At the DFT (r2SCAN) level, WSnLiCs4O3F9 (space group R3m) shows a volumetric mass density of 5.04 g/cm³ and a cohesive energy Ec of 4.55 eV atom⁻¹.
At the SCAN level, Cu_i in NbZn2Mg2Li3S8 (space group P-4) (remark: in a cell of 16 atoms, with one Li atom pushed out of its site) shows a single-atom copper binding energy in the host of -0.29 eV and a V(host + one Cu atom) − V(host) of -0.8 Å³.
At the DFT-PBEsol level, BaPd2Pt6HgSi8 (space group P1) shows a modulus of elasticity in shear of 51 GPa and an elastic modulus of 136 GPa.
At the DFT (r2SCAN) level, a neutral Cd vacancy in Hg5Cd5Te2S8 (space group P21) (Cd-rich) shows an energy of formation of 3.3 eV.
At the DFT (r2SCAN) level, K3VO5 (space group Cm) shows a modulus of elasticity in shear of 14 GPa and an elastic modulus of 36 GPa.
According to DFT (r2SCAN), Nb3MnO6 (space group C2/m) has a computed direct band gap of 0.20 eV.
According to r2SCAN+rVV10, HfMgLu2Te6 (space group P-31m) has an atomic volume of 31 Å³/atom.
At the r2SCAN+rVV10 level, Sb2SeS2 (space group C2/m) shows an E_form of -0.3 eV atom⁻¹.
According to DFT (r2SCAN), Cu at infinite dilution in V5B6 (space group Cmmm) has a solution energy of Cu of 1.96 eV, a copper solution energy E_sol at saturation of 1.96 eV, a volume change per Cu solute atom of 0.1 Å³ and a change in heat of solution ΔH_sol on going from the elemental reference to saturation of 0.00 eV.
According to HSE06+D3, MoTe2 (space group R3m) has an atomic volume of 23 Å³/atom. In the lab, MoTe2 (P63/mmc) shows a volume of 24.96 Å³/atom (diffraction).
According to band alignment (HSE06, as a correction to r2SCAN+rVV10), SnCaF6(01-12) surface (space group R-3) (against: Si) has a CBO vs Si (HSE06, most stable facet) of 0.70 eV, a HSE06 hole injection barrier from silicon at the most stable surface of 6.27 eV and a lower of the electron and hole barrier heights from silicon calculated with HSE06 of 0.70 eV.
At the r2SCAN+rVV10 level, Ir9La4B2(10-10) surface (space group P-3m1) shows a surface energy σ of 2.2 J/m^2.
At the hybrid DFT (HSE06) level, Al3CuO6 (space group Pna2_1) shows a computed bandgap of 2.3 eV.
According to r2SCANh, Pt31GeS32 (space group Imm2) has a computed bandgap of 0.9 eV.
According to r2SCAN+D3, the (001) surface of Cd7Zn2(OH)Se2S6Cl (space group P21/m) has a semi-local DFT ionization potential (IP) of 7.04 eV and a semilocal EA of 5.40 eV.
According to r2SCAN+U, Ni2YGe2 (space group I4/mmm) has a volumetric mass density of 7.35 g/cm³ and a N(EF) of 0.53 per eV per atom.